crystal; space group; theory; result; experimental value
H2MgO4Pt; Pm; HSE06+D3; formation energy -1.34 eV/atom; -
Br5Fe3O2; Imm2; r²SCAN+U+rVV10; "density 3.81 g/cm³; energy above competing phases 141 meV/atom"; -
CrCuLiO4; I-4; r²SCAN; "density 3.56 g/cm³; cohesive energy 4.61 eV/atom"; -
AlSc2Si2; Immm; r²SCAN; bulk modulus 106 GPa; -
La3Ga; P63/mmc; r²SCAN; volume 30.0 Å³/atom; -
thorium hexaboride (ThB6); Pm-3m; r²SCAN; bulk modulus 204 GPa; -
RbSb; P212121; r²SCAN; volume 43.4 Å³/atom; volume 42.17 Å³/atom (diffraction)
LiLaTe2; P3m1; r²SCAN; "density 4.75 g/cm³; energy above competing phases 32 meV/atom; cohesive energy 4.11 eV/atom"; -